Simulation summary

Na3H2At [I4/mmm] (+1% biaxial strain in the (001) plane) was studied in PET-MAD-S 1.6+D3(BJ) (machine-learned potential), where its average volume per atom equals 20.7 Å^3/atom.
Within GGA-PBEsol, Sn2CuAu2Co [Immm] (remark: not the ground state) is found to have an average volume per atom of 17.2 Å^3/atom.
Mo5Sc [P4/mmm] was studied in GGA-PBEsol, where its average volume per atom equals 16.0 Å^3/atom.
IrAgCu2 [Pmm2] was studied in mBEEF, where its average volume per atom equals 13.5 Å^3/atom.
Hg2MgSe2Te [Imm2] was studied in optB88-vdW+U, where its average volume per atom equals 31.3 Å^3/atom.
Within HSE, Sb3AsNb4O16 [P1] is found to have an average volume per atom of 14.4 Å^3/atom.
Within GGA-PBEsol, MoSiC2 [P3m1] is found to have an average volume per atom of 11.4 Å^3/atom.
Within BLYP, InCsBr2 [R-3m] (ε_biax = +1.5% in the (0001) plane) is found to have an average volume per atom of 48.0 Å^3/atom.
Within r²SCAN, Ni2Ti [Cmcm] is found to have an average volume per atom of 12.1 Å^3/atom.
Within LDA, RuMo [Pmma] is found to have an average volume per atom of 14.1 Å^3/atom.
Within PBEsol+D3(BJ), SnBr2I2 [C2/c] (at 3 GPa) is found to have an average volume per atom of 30.7 Å^3/atom.
Within r²SCAN+SOC, η-Sn4Au [Ccce] (-1.6% uniaxial strain parallel to [001]) is found to have an average volume per atom of 25.3 Å^3/atom. In the lab, unstrained Sn4Au (Aea2) shows a volume of 24.84 Å³/atom (diffraction).
Within r²SCAN, VNbB8 [C2/m] (under 3 GPa) is found to have an average volume per atom of 8.4 Å^3/atom.
ordered In2STe1.5Se0.5 [P1] (ε_biax = -1% in the (010) plane) was studied in r²SCAN, where its average volume per atom equals 32.5 Å^3/atom.
Within PBEsol+D3(BJ), magnesium bromide [R-3m] is found to have an average volume per atom of 24.9 Å^3/atom.
Within vdW-DF3-opt2, barium hexafluoronickelate(IV) [R-3m] (+2% uniaxial strain parallel to [1-100]) is found to have an average volume per atom of 13.6 Å^3/atom.
SnTi5 [Cmmm] was studied in MACE-MPA-0 (machine-learned potential), where its average volume per atom equals 17.8 Å^3/atom.
Within r²SCAN+SOC, Ga2MoHf3 [P2/m] is found to have an average volume per atom of 18.1 Å^3/atom.
Within GGA-PBEsol, HfScP2 [P4/mmm] is found to have an average volume per atom of 17.6 Å^3/atom.
TlBiS2 [R-3m] was studied in rev-vdW-DF2, where its average volume per atom equals 27.6 Å^3/atom. In experiments on it, the volume is 26.59 Å³/atom (295 K, diffraction).
W5Ta2 [R-3m] was studied in PET-OMAD-S (machine-learned potential), where its average volume per atom equals 16.2 Å^3/atom.
Within GGA-PBEsol, ZnCd3S2Se2 [Cm] is found to have an average volume per atom of 24.9 Å^3/atom.
Ni3Cu2La [P6/mmm] was studied in HSE, where its average volume per atom equals 14.7 Å^3/atom.
PdV [P4/nmm] was studied in r²SCAN+rVV10, where its average volume per atom equals 14.0 Å^3/atom.
Within HSEsol, Ru3Ni3Zr4Hf2 [I4/mmm] is found to have an average volume per atom of 16.3 Å^3/atom.
Within GGA-PBEsol, SnPbSSe [P2_1/m] is found to have an average volume per atom of 25.9 Å^3/atom.
SnIn3 [I4/mmm] was studied in optB88-vdW, where its average volume per atom equals 28.7 Å^3/atom.
Hg4Mg2Te3Se3 [P1] was studied in r²SCAN, where its average volume per atom equals 31.6 Å^3/atom.
Cs2PdF6 [P-3m1] was studied in GGA-PBEsol, where its average volume per atom equals 18.4 Å^3/atom. Measurements on Cs2PdF6 (Fm-3m) find a volume of 20.25 Å³/atom (diffraction).
MgYAlPb2 [P3m1] was studied in LDA+U, where its average volume per atom equals 26.2 Å^3/atom.
ordered Cd0.8Hg0.2S0.2Se0.8 [R3m] was studied in PET-OMat-S (machine-learned potential), where its average volume per atom equals 29.3 Å^3/atom.
Within vdW-DF2, Ga3ZnTi2 [R-3m] is found to have an average volume per atom of 16.7 Å^3/atom.